Q: What does GFN1-xTB (tight binding) give for ZrTi3O8 in Cm (-3% biaxial strain in the (100) plane)?
A: The calculated direct band gap is 2.132 eV.

Task: estimate the PBE result for Lu2TaNbO8 in C222 (at 3 GPa).
Answer: cell parameter a 5.615 Å, cell length b 10.61 Å, unit-cell parameter c 5.615 Å, density ρ 7.465 g cm⁻³, ⟨d_NN⟩ 2.001 Å and mean distance between the lutetium site and the 4 closest atoms 2.100 Å

Q: What does PBE give for HfO₂ (hafnium oxide) in No. 181 (P = 1 GPa) (remark: doubtful: the cell's symmetry or starting geometry may have kept it from a lower structure)?
A: The change in cell volume is -1.393 %.

Q: What does MACE-MPA-0 (machine-learned potential) give for Mo₃Nb₂ in No. 12 (+2% uniaxial deformation along [100])?
A: The volume is 16.7 Å³/atom.

Task: estimate the PBEsol result for AuInS2 in P3m1.
Answer: density of electronic states g(E) within roughly 0.2 eV on either side of the Fermi level 0.178 states/eV per atom

Q: What does LDA give for NiPtCoMn in No. 47 ((001) biaxial strain, ε = +1.5%)?
A: The density of electronic states g(E) within roughly 0.2 eV on either side of the Fermi level is 1.247 states/eV per atom, the average v_F is 2.491 10⁵ m/s, the spin polarisation in the vicinity of the Fermi level is 30.92 % and the maximum site-projected spin moment is 2.697 μ_B.

Q: What does PBE give for Fe₆Ta₇B₈ in No. 175?
A: The cell parameter a is 9.056 Å and the unit-cell parameter c is 3.189 Å.

Q: What does PBEsol give for Mo₂NbW in No. 10 (remark: without LO-TO splitting)?
A: The ω_max(Γ) is 263 1/cm.

Task: estimate the r2SCAN result for Al₄As₃Sb in No. 38 (remark: doubtful).
Answer: electron effective mass 0.21 mₑ

Q: What does PET-MAD-S 1.6 (machine-learned potential) give for SnGeSi14 in P-42m?
A: The enthalpy of formation is 0.04 eV per atom.

Q: What does PBEsol give for FeCoAgPb in F-43m (at 3 GPa) (remark: doubtful)?
A: The density of electronic states g(E) within roughly 0.2 eV on either side of the Fermi level is 0.597 states/eV per atom and the spin polarisation in the vicinity of the Fermi level is -35.45 %.

Q: What does PBE give for rock-salt HfN in Fm-3m?
A: The density of electronic states g(E) within roughly 0.2 eV on either side of the Fermi level is 0.309 states/eV per atom, the average v_F is 10.67 10⁵ m/s, the Voigt–Reuss–Hill shear modulus is 162.0 GPa, the VRH-averaged elastic modulus E is 404.9 GPa, the elastic constant C11 is 587.7 GPa and the elastic constant C12 is 111.0 GPa.
Experiment gives it a shear modulus of 202 GPa (cubic), a Young's modulus of 498 GPa (rock salt, orientation average from single-crystal elastic constants), a C11 of 679 GPa (rock salt) and a C12 of 119 GPa (295 K, neutron scattering).

Q: What does PBE give for TaAs in Fm-3m?
A: The volume is 18.3 Å³/atom.

Task: estimate the PET-OMat-S (machine-learned potential) result for NiCo₆Fe₇ in No. 10.
Answer: Voigt–Reuss–Hill shear modulus 60.20 GPa and VRH-averaged elastic modulus E 161.7 GPa

Task: estimate the PBE result for rock-salt barium sulfide.
Answer: density ρ 4.181 g cm⁻³, ⟨d_NN⟩ 3.228 Å, cell parameter a 6.456 Å and mean distance between the sulfur site and the 6 closest atoms 3.228 Å
In the lab, BaS (Fm-3m) shows a density of 4.3 g/cm³ (cubic, 293 K) and a = 6.39 Å (rock salt).

Task: estimate the HSE03 result for Hf2ZrTiO8 in P-42m.
Answer: calculated electronic band gap 4.91 eV

Task: estimate the PBE result for Nb₂TaCaO₆ in No. 38 (using the BaTaNb₂O₆ cell parameters).
Answer: calculated electronic band gap 0.00 eV

Q: What does PBE give for NiCuS₂ in No. 187?
A: The density of electronic states g(E) within roughly 0.4 eV on either side of the Fermi level is 0.775 states/eV per atom, the spin polarisation in the vicinity of the Fermi level is -4.91 % and the maximum site-projected spin moment is 0.223 μ_B.

Task: estimate the PET-OMAD-S (machine-learned potential) result for rhombohedral Bi in R-3m (remark: without LO-TO splitting).
Answer: ω_max(Γ) 91 1/cm
As measured, Bi (R-3m) has a highest zone-centre phonon of 98 cm⁻¹ (rhombohedral (A7), Raman).

Task: estimate the PBE result for wurtzite zinc sulfide in No. 186 (+1% uniaxial deformation along [0001]) (remark: doubtful).
Answer: birefringence Δn (n_e − n_o) 0.035
As measured, unstrained ZnS (wurtzite, P63mc) has a size of the birefringence of 0.004 (single crystal, at 1400 nm).

Task: estimate the r2SCAN result for Cu₂Sc in No. 139.
Answer: density of electronic states g(E) within roughly 0.2 eV on either side of the Fermi level 0.352 states/eV per atom and average v_F 5.395 10⁵ m/s

Q: What does PW91 give for GaBP₂ in No. 156 ((0001) biaxial strain, ε = +2%) (remark: without LO-TO splitting)?
A: The ω_max(Γ) is 690 1/cm.

Q: What does SevenNet-l3i5 (machine-learned potential) give for Ge₂SiN₄ in No. 11 (-1% uniaxial deformation along [100])?
A: The volume is 11.9 Å³/atom.

Task: estimate the AM05 result for SiGe in No. 119.
Answer: density of electronic states g(E) within roughly 0.2 eV on either side of the Fermi level 0.360 states/eV per atom and average v_F 13.31 10⁵ m/s

Q: What does PBEsol give for Nb3HfO8 in C222 (on the lattice of Nb3TiO8)?
A: The ⟨d_NN⟩ is 1.978 Å and the mean distance between the hafnium site and the 6 closest atoms is 2.045 Å.

Task: estimate the PBEsol result for NiCoGeSi in No. 25 (biaxially strained by +2.4% in the (010) plane, cell otherwise fixed).
Answer: calculated electronic band gap 0.00 eV

Q: What does PET-MAD-S 1.6 (machine-learned potential) give for C15 Au₂Na (P = 10 GPa)?
A: The volume is 18.3 Å³/atom.
As measured, Au2Na (Fd-3m) at ambient pressure has a volume of 20.16 Å³/atom (diffraction).

Task: estimate the PBEsol result for Fe₂PBr in No. 166 (P = 6 GPa).
Answer: cell parameter a 3.370 Å, unit-cell parameter c 16.80 Å, density ρ 6.708 g cm⁻³, ⟨d_NN⟩ 2.290 Å, min. Br–1NN distance 2.708 Å and distance from Br to its farthest first-shell neighbor 2.708 Å

Task: estimate the PBE0 result for WCu₂S₂Se₂ in No. 42 (+1.6% uniaxial deformation along [010]).
Answer: calculated direct band gap 2.790 eV

Q: What does TPSS give for BaAgAs in P63/mmc (+1.5% uniaxial strain along [0001], other dimensions held)?
A: The strain energy per atom is 1.090 meV atom⁻¹ and the uniaxial stress σ (positive in tension) is 0.906 GPa.

Task: estimate the PET-OMat-S (machine-learned potential) result for PdCo₅ in No. 38.
Answer: Voigt–Reuss–Hill shear modulus 83.97 GPa, VRH-averaged elastic modulus E 216.9 GPa, ν_H 0.292, aggregate compressional wave velocity V_P 5.482 km/s, v_t (polycrystal) 2.972 km/s and Debye temperature derived from elastic moduli 435.2 K

Q: What does TASK give for WSTe in No. 160 (P = 4 GPa)?
A: The harmonic average of the effective mass of holes over crystal directions is 0.599 mₑ.